Calculated properties

Compound, Space group, Case, Theory, Remark, Result, lab value
orthorhombic LiNi2O4, "Imma, no. 74", -, r2SCAN+U, -, calculated density 4.84 g/cc; energy above the convex hull of competing phases -14 meV atom⁻¹, -
orthorhombic RbKPdP2, "Cmcm, no. 63", -, r²SCAN, -, formation energy per atom -0.65 eV atom⁻¹, -
Na4Li3Mo3O12Cl, P-43n, -, r²SCAN, -, low-frequency dielectric constant 4.5, -
tetragonal Mg2Hg2Al, "I4mm, no. 107", -, "r2SCAN, from the optical spectrum", -, plasma frequency of the Drude term 8.45 eV, -
cubic thorium monophosphide, "Fm-3m, no. 225", -, r²SCAN, -, planar-surface α_s 49 %; plasmonic FOM (−Re ε/Im ε) at 633 nm 0.00; R at 633 nm 15 %; visible light transmittance of a film 10 nm thick 69 %; variation of reflectance R with polarisation at 633 nm 0 points; ratio of the two largest principal plasma energies (smaller/larger) 1, -
ScPd5Al2, I4/mmm, -, isotropic Eliashberg theory in PBEsol, -, isotropic Eliashberg T_c 0.0 K, -
rhombohedral HfTa2C2, "R-3m, no. 166", -, r²SCAN, -, lowest principal value of ρ_e-ph at room temperature from the r2SCAN functional 12.32 μΩ·cm; maximum-to-minimum directional resistivity ratio from the r²SCAN functional 1.04; Ziman resistivity ρ_e-ph at T = 77 K (r²SCAN) 1.41 μΩ·cm; phonon-limited (1/ρ)(dρ/dT) at room temperature from r2SCAN 0.45 % per K; Drude scattering time τ at room temperature 22.4 fs; ħω_p (r²SCAN) 4.18 eV, -
monoclinic cesium nitridotrioxoosmate(VIII), "C2/m, no. 12", -, r²SCAN, -, volume per atom 20.8 Å³/atom, CsOsO3N (Pnma): volume = 20.53 Å³/atom (diffraction)
chalcopyrite silver indium disulfide, "I-42d, no. 122", -, r²SCAN, -, net magnetization 0.00 Bohr magnetons per atom, -
tetragonal SrCdAsF, "P4/nmm, no. 129", temperature: 300, "Boltzmann equation in PET-MAD, on a structure that the potential relaxed and DFT didn't", -, "coherence (tunnelling) conductivity normalised to total κ_L at room temperature (BTE, MLIP force constants) 5 %; 4ph share of the total scattering rate of heat-carrying phonons at room temperature (phonon BTE with an ML potential) 7 %; phonon mean-free-path at a normalised accumulated thermal conductivity of 0.5 at room temperature (Peierls–Boltzmann equation, ML interatomic potential) 17.4 nm", -
cubic NaErMg2, "Fm-3m, no. 225", -, GGA-PBEsol, 4f moments left out, net magnetization 0.00 Bohr magnetons per atom, -
PdGeS, Pca21, -, r2SCAN+rVV10, -, calculated density 6.85 g/cc; energy above the convex hull of competing phases -43 meV atom⁻¹; cohesion energy 4.37 eV atom⁻¹, -